DFT results

formula & symmetry & system & method & remark & result & experiment \\
\hline
Y$_{2}$Re$_{4}$SiGeC$_{2}$ & No. 38 & at p = 6 GPa & optB88-vdW & - & near-Fermi-level density of states (DOS, window half-width ≈ 0.2 eV) 0.493 states/eV per atom & - \\
Y2GeSiO7 & Cm & - & SevenNet-l3i5+D3(BJ) (machine-learned potential) & without LO-TO splitting & highest phonon wavenumber at q = 0 (without LO–TO splitting) 992 cm⁻¹ & - \\
BaSrRu2O6 & Amm2 & - & MACE-MPA-0 (machine-learned potential) & - & bulk modulus 144 GPa & - \\
barium manganese arsenide & No. 139 & - & LAK & - & magnetization M 0.00 μB/atom & - \\
Ti$_{4}$In$_{2}$CO & No. 164 & - & MACE-MPA-0 (machine-learned potential) & - & second-order elastic constant C$_{44}$ 64.61 GPa & - \\
BaCaHf2O6 & P4/mmm & - & PBEsol & - & density 7.513 g/cc; average nearest-neighbor distance 2.214 Å; a-axis lattice constant 4.115 Å; average Hf-site bond length (6 nearest neighbors) 2.058 Å & - \\
Li$_{5}$SbO$_{5}$ & No. 12 & [001] axis strained uniaxially by +1.5% & PBE & - & V/N 10.5 Å³ per atom & unstrained Li5SbO5 (C2/m): volume 9.64 Å³/atom (diffraction) \\
KScHf2O6 & Amm2 & - & r²SCAN & - & density 6.545 g/cc; average nearest-neighbor distance 2.085 Å; a-axis lattice constant 8.136 Å; lattice parameter b 5.659 Å; lattice parameter c 5.919 Å; average Sc-site bond length (11 nearest neighbors) 2.695 Å & - \\
Ti$_{2}$CoCu & No. 123 & (100)-plane biaxial strain: +1% & EAM (force field) & - & E(ε) − E(0) 0.382 meV atom⁻¹; average of the two in-plane principal stresses (tension taken as positive) 0.466 GPa & - \\
table salt & - & - & LDA & - & V/N 20.7 Å³ per atom & volume 21.99 Å³/atom (293 K, diffraction) \\
In$_{4}$P$_{2}$AsSb & No. 5 & - & r²SCAN & - & density 5.208 g/cc; average nearest-neighbor distance 2.616 Å; a-axis lattice constant 8.653 Å; lattice parameter b 24.46 Å; lattice parameter c 6.118 Å; β (conventional cell) 135.0 degrees & - \\
Ca2NF & P-3m1 & - & PBE & doubtful & harmonic mean of the directional hole effective masses 1.309 m_0 & - \\